crystal & symmetry & case & theory & remark & result & experimental value \\
\hline
Pt5La & No. 191 & uniaxially strained by -1.6% along [1-100] & optB88-vdW & doubtful & density of states within about 0.2 eV of the Fermi level 0.745 states/eV per atom & - \\
LiAg2CuSe2 & P-6m2 & - & PET-OMAD-S (machine-learned potential) & without LO-TO splitting & top optical phonon 352 cm-1 & - \\
zinc-blende BSb & - & - & PET-OMAD-S (machine-learned potential) & - & volume 17.8 Å³/atom & - \\
NaIO2H2 & No. 63 & cell parameters taken from NaIO2F2 & vdW-DF2 & doubtful & mean electron mass 0.79 m_e & - \\
SnSi3Ge4 & P-43m & - & PBE & - & calculated band gap 0.16 eV & - \\
NiSi2 & Fm-3m & -1% uniaxial strain along [001] & r²SCAN & - & lowest optical phonon at the zone centre (negative if imaginary) 318.5 cm⁻¹ & - \\
TiSi & No. 65 & -3% (001) biaxial strain & SCAN & - & calculated band gap 0.00 eV & unstrained TiSi (Pnma): band gap = 0 eV (metallic, no gap) \\
cubic perovskite ZrBaO3 & - & under 3 GPa & PBE & - & volume 14.8 Å³/atom & ZrBaO3 (Pm-3m) at ambient pressure: volume = 14.73 Å³/atom (diffraction) \\
Zr3C2 & No. 194 & - & MACE-MPA-0 (machine-learned potential) & without LO-TO splitting & top optical phonon 574 cm-1 & - \\
Pb4AuPd3Cd4 & No. 21 & - & SevenNet-0 (machine-learned potential) & - & energy of formation -0.21 eV/atom & - \\
TiV3O8 & P2/m & -0.75% biaxial strain in the (001) plane & PBEsol & - & volume 9.8 Å³/atom & - \\
AlN & - & free-standing 2D crystal, +1.6% equibiaxial in-plane strain & r²SCAN+rVV10 & - & electron affinity 2.27 eV & - \\